DFT results

Cd3ZnS2Te2 (Pm) by Stillinger-Weber (force field) => B_0 57 GPa
calcium palladium platinum germanide CaPdPtGe2 (I-4m2) by MACE-MPA-0 (machine-learned potential) => B_0 86 GPa
TaMnIrRh intermetallic (I-4m2) by r²SCAN (remark: doubtful: it relaxed to a cell whose proportions differ from the given one's by over 8%) => B_0 235 GPa
Ti6Ge2Si (P-62m) by PET-MAD-S 1.6 (machine-learned potential) => B_0 125 GPa
Cu7Cd (Fm-3m) by r²SCAN => B_0 143 GPa
Nb3Ru5Ir4 intermetallic (Pmmm), lattice parameters set to Nb3Ru5Co4 values by r²SCAN => B_0 469 GPa
molybdenum chromium rhodium nitride Mo2CrRhN (P4/mmm) by MACE-MPA-0 (machine-learned potential) => B_0 254 GPa
VCo2Sn (Fm-3m) by PBEsol => B_0 198 GPa
strontium tin telluride Sr2SnTe3 (P-3m1), lattice parameters set to Ca2SnTe3 values by MACE-MPA-0 (machine-learned potential) => B_0 49 GPa
rock-salt ScSb (Fm-3m) by vdW-DF2 => B_0 57 GPa [experiment: bulk modulus 58 GPa (powder, synchrotron X-ray diffraction under pressure)]
barium magnesium tin oxide BaMgSn2O6 (R3) by MACE-MPA-0 (machine-learned potential) => B_0 111 GPa
magnesium palladium oxide MgPdO3 (P6_3/mmc) by MACE-MPA-0 (machine-learned potential) => B_0 91 GPa
cobalt bismuth oxide CoBi2O6 (P-31m) by r²SCAN => B_0 130 GPa
Co5Al4 (I4/mmm) by PET-OMat-S (machine-learned potential) => B_0 145 GPa
bismuth gallium chloride BiGaCl6 (R-3) by HSE06 => B_0 24 GPa
Zr8In4Cd3Ga intermetallic (I4/mmm) by PET-OMat-S (machine-learned potential) => B_0 89 GPa
TiNb4Mo5 (P4/mmm) by PET-OMat-S (machine-learned potential) => B_0 199 GPa
molybdenum aluminum germanide MoAlGe (I4mm) by PET-OMat-S (machine-learned potential) => B_0 151 GPa
cadmium metasilicate (CdSiO3) (R-3), lattice parameters set to ZnSiO3 values by PBEsol => B_0 328 GPa
ZrTeHI (R3m) by rev-vdW-DF2 => B_0 36 GPa
TaAu (P4/mmm) by HSE06 => B_0 210 GPa
Ta3CoAu2Zn6 intermetallic (Cmmm) by PBEsol (remark: not the ground state) => B_0 159 GPa
Ti4Ag3AuGa8 (I4/mmm) by MACE-MPA-0 (machine-learned potential) => B_0 107 GPa
BeIn2SiN4 (I-42m) by PET-OMat-S (machine-learned potential) => B_0 154 GPa
InGaS2Se (Cm) by PBEsol => B_0 29 GPa
magnesium beryllium lead phosphide MgBePb2P4 (I-4) by PBEsol => B_0 61 GPa
thorium rhodium arsenide ThRhAs (F-43m), lattice parameters set to ThRhSb values by r²SCAN => B_0 81 GPa
Zr3NbCN3 (Amm2) by r²SCAN => B_0 264 GPa
Pb6SiO8 (F-43m) by SevenNet-0 (machine-learned potential) => B_0 24 GPa
hafnium selenide Hf2Se3 (R-3) by PET-MAD-S 1.6 (machine-learned potential) => B_0 75 GPa
InScCl6 (C2) by rev-vdW-DF2 => B_0 16 GPa
BaSnScNbO6 (R3m) by SevenNet-0 (machine-learned potential) => B_0 112 GPa